Simulation summary

compound; space group; system; measured; method; ionization potential [eV]
monoclinic ZrO₂(010) slab; P2₁/c; 5.2 Å slab; -; HSE06@PBE; 4.99
rutile SnO2; P42/mnm; (001) surface, 6.4 Å film; SnO2 (rutile, P42/mnm): ionisation energy = 8.5 eV; HSE06@PBE; 8.35